DFT results

- C15 MgCu₂: DFT (PBEsol) formation energy -0.13 eV/atom [experiment: formation enthalpy = -35 kJ/mol (by solution calorimetry in liquid aluminium)]
- MAX-phase V₂GeC: vdW-DF-cx bulk modulus 195 GPa [experiment: bulk modulus = 165 GPa (MAX phase)]
- orthorhombic samarium chromite: DFT (PBE) formation energy -2.75 eV/atom
- cubic nickel disulfide: r2SCAN meta-GGA (remark: in its own antiferromagnetic order) magnetization M 0.00 μB per atom